Calculations on rubidium silver thallium selenide (RbAg2TlSe2) (No. 164) with PET-OMat-S (machine-learned potential) yield an E_f of -0.48 eV atom⁻¹.

With HSE, we obtain for In2Ga3P4As (Cm) (at 6 GPa) a volume of 21.3 A^3/atom.

With PBEsol+DMFT, we obtain for dicobalt nitride (Co2N) (No. 60) a maximum long-time d-shell magnetic moment in the paramagnetic phase of 0.304 Bohr magnetons, a highest instantaneous on-site magnetic moment of the d electrons of 1.542 Bohr magnetons and a ratio of the quasiparticle effective mass to the band mass of 1.637.

With MACE-MPA-0 (machine-learned potential), we obtain for Na4SO5 (No. 79) an E_f of -1.57 eV atom⁻¹.

With PET-OMat-S (machine-learned potential), we obtain for MnPd5Co6 (Cmmm) an E_f of 0.06 eV atom⁻¹.

Calculations on Ti2W5 (C2/m) with r²SCAN yield a crystallographic density D_x of 15.16 g/cm3, an avg. NN distance r_NN of 2.704 angstrom, an a of 10.06 angstrom, a cell length b of 3.150 angstrom, a unit cell dimension c of 7.095 angstrom and a conventional-cell β of 98.47 deg.

Calculations on Ba2SrCaP2O (No. 67) with SevenNet-0 (machine-learned potential) yield a shear modulus (VRH average) of 22.83 GPa, an E_Hill of 59.23 GPa, a highest zone-center phonon frequency of the computed cell of 382.9 cm-1, a ΔE vs. Immm order of -10.11 meV per atom, a polycrystalline Poisson's ratio ν (Hill average) of 0.297 and an isotropic aggregate V_P of 4.359 km s⁻¹.

With GGA-PBEsol, we obtain for Ti5CrMn6 intermetallic (No. 71) (at 5 GPa) an electronic DOS in a window of about ±0.4 eV centered on the Fermi energy of 0.902 states/eV per atom.

Calculations on perovskite MgGeO3 (Pnma) with GGA-PBEsol yield an elastic Debye temperature θ_D of 747.1 K.

Calculations on AgGaO2 (Pna21) (+1% biaxial strain in the (100) plane) with GGA-PBEsol yield a theoretical min. direct gap of 0.284 eV. In experiments on unstrained AgGaO2 (Pna21), the band gap is 2.2 eV (powder).

With r²SCAN+rVV10, we obtain for Mn2CoS2O4 (No. 8) ([010] axis strained uniaxially by -0.8%) a net magnetic moment μ of 0.72 Bohr magnetons per atom.

With HSE, we obtain for IrPdNi4Ge4Si2 (No. 107) a volume of 13.7 A^3/atom.

Calculations on thallium potassium indium oxide (TlKIn2O2) (No. 8) with LAK yield an electronic DOS in a window of about ±0.2 eV centered on the Fermi energy of 0.082 states/eV per atom.

With GGA-PBEsol, we obtain for WAl5 intermetallic (No. 155) (biaxially strained by -1% in the (10-10) plane) a volume of 14.9 A^3/atom.

With GGA-PBEsol, we obtain for NbMnCoPt intermetallic (No. 47) a lowest zone-center optical phonon frequency (negative if imaginary) of 148.5 cm-1.

With GGA-PBEsol, we obtain for V3NiGe2Si2 (No. 25) a volume of 13.2 A^3/atom.

Calculations on strontium copper oxide (SrCu2O2) (No. 141) with DFT-LDA (remark: doubtful: the differences between the cells may be largely numerical noise or rounding) yield a conduction-band effective mass of 1.15 m₀.

With r²SCAN, we obtain for strontium titanate (SrTiO3) (No. 99) a theoretical min. direct gap of 2.851 eV. Measurements on SrTiO3 (perovskite, Pm-3m) find a smallest direct gap of 3.75 eV (ellipsometry).

With HSE, we obtain for Hg2Sn2AsSb3 (No. 38) (remark: doubtful: it includes the strain energy of another functional's geometry) a ΔE vs. C2 order of 49.24 meV per atom.

Calculations on CH4N2O (No. 62) with HSE06+D3 yield a crystallographic density D_x of 1.524 g/cm3, an avg. NN distance r_NN of 1.074 angstrom, an a of 7.560 angstrom, a cell length b of 7.117 angstrom, a unit cell dimension c of 4.865 angstrom and an average first-shell bond length around the O site of 1.259 angstrom.

Calculations on zinc aluminum tin oxide (ZnAl2SnO6) (No. 146) with r²SCAN yield a volume of 9.7 A^3/atom.

Calculations on tungsten molybdenum chromium carbide (W2Mo2CrC5) (No. 6) (ordered Amm2 structure with 0% unlike-atom pairs) with r²SCAN yield an electronic DOS in a window of about ±0.4 eV centered on the Fermi energy of 0.215 states/eV per atom and an energy relative to the Amm2 ordering with 25% unlike pairs of 0.684 meV per atom.

Calculations on CoIn4Cu5 (P3m1) with GGA-PBEsol yield an E_f of 0.30 eV atom⁻¹.

Calculations on strontium lanthanum platinum phosphide (SrLaPt2P2) (No. 164) (ε_biax = +2% in the (0001) plane, all other strains zero) with HSEsol yield a theoretical VBM–CBM gap of 0.00 eV.

Calculations on C4H10Se (No. 1) (biaxially strained by +0.5% in the (010) plane) with HSE06+D3 yield a theoretical min. direct gap of 4.819 eV, a harmonic average of the effective mass of holes over crystal directions of 3.894 m₀, an E(ε) − E(0) of 0.070 meV per atom and a mean in-plane stress σ_∥ (positive = tensile) of 0.009 GPa.

Calculations on FeSnAl intermetallic (No. 107) with RPA@PBEsol (remark: doubtful: it includes the strain energy of another functional's geometry) yield an E_f of 0.03 eV atom⁻¹.

With rev-vdW-DF2, we obtain for ZrGeO4 (P4/nbm) (+2% biaxial strain in the (001) plane) a volume of 10.7 A^3/atom. In the lab, unstrained ZrGeO4 (I41/a) shows a volume of 10.41 Å³/atom (diffraction).

Calculations on vanadium chromium boride (VCr2B4) (No. 71) with GGA-PBEsol yield an electronic DOS in a window of about ±0.2 eV centered on the Fermi energy of 0.600 states/eV per atom.

With HSE, we obtain for Tl8Al intermetallic (No. 139) an E_f of 0.09 eV atom⁻¹.

With PET-OMAD-S (machine-learned potential), we obtain for magnesium cadmium germanide (MgCdGe) (No. 216) a bulk modulus of 54 GPa.

Calculations on indium aluminum gallium sulfide (In2AlGaS4) (No. 5) (at 2 GPa) with r²SCAN yield a volume of 22.8 A^3/atom.

Calculations on NiPdIn2 (Pmm2) (-1% biaxial strain in the (001) plane) with r²SCAN yield an electronic DOS in a window of about ±0.4 eV centered on the Fermi energy of 0.382 states/eV per atom, an E(ε) − E(0) of 2.103 meV per atom and a mean in-plane stress σ_∥ (positive = tensile) of -2.089 GPa.